Calculated properties

Y4NO3 in Pm-3m, No. 221 by GAM -> polycrystalline Poisson's ratio ν (Hill average) 0.238, polycrystalline longitudinal elastic wave velocity vl 6.461 km/s, aggregate shear-wave velocity VS 3.788 km/s, elastic Debye temperature θD 512.6 K
InBPAs in R3m, No. 160 by M06-SX -> calculated Eg 0.00 eV
Zn3Cd5Se6Te2 in R3m, No. 160 by r²SCAN -> unit-cell edge length a 4.274 Å, cell parameter along the c axis 84.86 Å, crystal density 5.518 g/cm3, ⟨dNN⟩ 2.592 Å
CrLiRb2I6 in P-3m1, No. 164, -2.25% biaxial strain in the (0001) plane by GGA-PBEsol -> largest local magnetic moment (spin contribution) 2.960 Bohr magnetons, magnetocrystalline anisotropy energy (positive for an easy axis) 0.012 meV per atom, magnetocrystalline anisotropy energy density (positive for an easy axis) 0.053 MJ/m³, orbital magnetic moment of the most magnetic element 0.082 Bohr magnetons, E_strained − E_unstrained 4.390 meV per atom, direction-averaged in-plane stress σip (positive for tension) -0.888 GPa
Pb4Sr2O4BrCl3 in P1, No. 1, -1% biaxial strain in the (001) plane by HSE06 -> calculated Eg 3.29 eV
HgCd4SSe4 in R3m, on the lattice of HgZn4SSe4 by GGA-PBEsol (remark: doubtful: the gap is so narrow that the bands may be inverted) -> directionally averaged hole effective mass (harmonic mean) 0.106 m_e
GdKTe2 in R-3m, No. 166, +1.5% uniaxial strain along [1-100] by GGA-PBEsol -> volume per atom 35.1 Å^3/atom [lab value: unstrained GdKTe2 (R-3m): volume = 35.66 Å³/atom (diffraction)]
SnGeO4 in Cmmm, No. 65, -2.4% biaxial strain in the (100) plane by GGA-PBEsol -> volume per atom 10.4 Å^3/atom